SevenNet-l3i5 (machine-learned potential) predicts that Sr4TeSe3 (R-3m) (remark: without LO-TO splitting) has a top zone-centre optical mode of 162 1/cm.
DFT (r2SCAN) predicts that alpha-Zn2V2O7 ((001) in-plane biaxial strain of +3%, no out-of-plane cell relaxation) (remark: without LO-TO splitting) has a top zone-centre optical mode of 956 1/cm.
DFT (r2SCAN) predicts that Zr3Mg (Pmmm) (using the Zr3Zn cell parameters) (remark: without LO-TO splitting) has a top zone-centre optical mode of 296 1/cm.
PET-OMat-S (machine-learned potential) predicts that MgCuPtAl (F-43m) (remark: without LO-TO splitting) has a top zone-centre optical mode of 306 1/cm.
DFT (PBEsol) predicts that MgIn2GeN4 (I-42m) (remark: without LO-TO splitting) has a top zone-centre optical mode of 677 1/cm.
DFT (r2SCAN) gives InGaAsBi (P3m1) (remark: without LO-TO splitting) a top zone-centre optical mode of 234 1/cm.
PET-OMAD-S (machine-learned potential) predicts that AgCd2GaTe4 (I-42m) (remark: without LO-TO splitting) has a top zone-centre optical mode of 195 1/cm.
MACE-MPA-0 (machine-learned potential) predicts that CaNi2Si2N (I4/mmm) (remark: without LO-TO splitting) has a top zone-centre optical mode of 738 1/cm.
As measured, CuGaS2 (I-42d) has a highest zone-centre phonon of 372 cm⁻¹ (chalcopyrite, Raman spectroscopy). DFT (PBEsol) gives chalcopyrite CuGaS2 (I-42d) (remark: without LO-TO splitting) a top zone-centre optical mode of 364 1/cm.
DFT (PBEsol) gives LuMoN3 (Cmcm) (using the BiMoN3 cell parameters) (remark: without LO-TO splitting) a top zone-centre optical mode of 867 1/cm.
DFT (r2SCAN) gives Cs2BaZn2Se3S (Cm) (remark: without LO-TO splitting) a top zone-centre optical mode of 264 1/cm.
EAM (force field) gives Pt4AgTiCu4 (Pmmm) (-1.5% biaxial strain in the (100) plane) (remark: doubtful: it relaxed to a cell whose proportions differ from the given one's by over 8%; without LO-TO splitting) a top zone-centre optical mode of 269 1/cm.
PET-OMAD-S (machine-learned potential) predicts that SnSiO4 (Cmmm) (remark: without LO-TO splitting) has a top zone-centre optical mode of 822 1/cm.
DFT (r2SCAN) gives Hf3C2N (P-3m1) (under +1.8% shear between [0001] and [1-100]) (remark: without LO-TO splitting) a top zone-centre optical mode of 663 1/cm.
DFT (PBEsol) predicts that Cu2Al (I4/mmm) (remark: without LO-TO splitting) has a top zone-centre optical mode of 301 1/cm.
DFT (r2SCAN) gives MgCdZn3S5 (R3m) (uniaxial strain ε = +2% along [1-100]) (remark: without LO-TO splitting) a top zone-centre optical mode of 392 1/cm.